First-principles data

manganese aluminum chloride MnAlCl6 (C2/m, #12)
functional: r2SCAN+rVV10
cell volume per atom: 22 Å³/atom

Cs2CdGeO4 (I-4, #82)
functional: DFT (r2SCAN)
cell volume per atom: 20 Å³/atom

antiperovskite La3InN (Pm-3m), +3% biaxial strain in the (001) plane
functional: AM05
cell volume per atom: 28 Å³/atom
experiment: unstrained La3InN (Pm-3m): volume = 26.96 Å³/atom (diffraction)

As3SeS2Cl3 (P1), P1 order with 33% unlike pairs
functional: rVV10
cell volume per atom: 24 Å³/atom

Rh2Pt2Ni3Al7 intermetallic (P4/mmm, #123)
functional: DFT-LDA
cell volume per atom: 13 Å³/atom

strontium aluminum bismuth oxide Sr2AlBiO6 (I4/m, #87)
functional: DFT (PBEsol)
cell volume per atom: 13 Å³/atom

Sr4BiSbBr2 (P21/m, #11)
functional: PET-OMat-S (machine-learned potential)
cell volume per atom: 38 Å³/atom

Be2Zn3Se3Te2 (Cm)
functional: DFT (r2SCAN)
cell volume per atom: 23 Å³/atom

Fe3Ni (Cmmm)
functional: DFT (PBEsol)
cell volume per atom: 11 Å³/atom

zirconium titanium vanadium sulfide Zr2TiVS8 (P-3m1, #164), at 4 GPa
functional: HSE06+D3(BJ)
cell volume per atom: 18 Å³/atom

tungsten hafnium telluride WHfTe4 (Cm, #8)
functional: r2SCAN+rVV10
cell volume per atom: 27 Å³/atom

Br (bromine) (P21/c, #14)
functional: rev-vdW-DF2
cell volume per atom: 31 Å³/atom
experiment: Br (Cmce): volume = 32.99 Å³/atom (170 K, diffraction)